DFT results

InAl2N3 (space group P63mc, #186) by r2SCAN+rVV10 -> formation energy -1.06 eV per atom
YPd2Si2 (space group I4/mmm) by PBEsol -> formation energy -1.02 eV per atom
ordered Mg0.5Zn0.5SiP2 (space group I-4, #82) by r2SCAN -> formation energy -0.45 eV per atom
Cd4GeSe6 (space group Cc, #9) by r2SCAN+rVV10 -> formation energy -0.61 eV per atom
SrBi3 (space group Pm-3m, #221) by PBEsol -> formation energy -0.50 eV per atom
HoSc15In16S48 (space group P1, #1) by HSE06+D3 -> formation energy -1.43 eV per atom
Gd3InO (space group Pm-3m) by r2SCAN+rVV10 -> formation energy -1.58 eV per atom
GdV3O9 (space group C2/c, #15) by r2SCAN+rVV10 -> formation energy -2.79 eV per atom
beta-Ag2CO3 by HSE06 -> formation energy -0.78 eV per atom; vs measured: Ag2CO3 (P21/m): formation enthalpy = -505.8 kJ/mol (powder, 298 K, standard thermochemical value)
MgAl2GeN4 (space group I-42m) by r2SCAN+rVV10 -> formation energy -1.20 eV per atom
BaMg12 (space group I4/mmm, #139) by r2SCAN+rVV10 -> formation energy -0.04 eV per atom
Ca2Zn2As3 (space group C2/m, #12) by r2SCAN -> formation energy -0.94 eV per atom
HfCd7Sn8Sb8As8 (space group P1, #1) by r2SCAN+rVV10 -> formation energy -0.08 eV per atom
Ti2Ni2Ga (space group P42/mnm, #136) by r2SCAN -> formation energy -0.52 eV per atom
Zn2Si2SbAs3 (space group C2) by r2SCANh -> formation energy -0.22 eV per atom
Cu16CoGa15Se24S8 (space group P1) by r2SCAN -> formation energy -0.59 eV per atom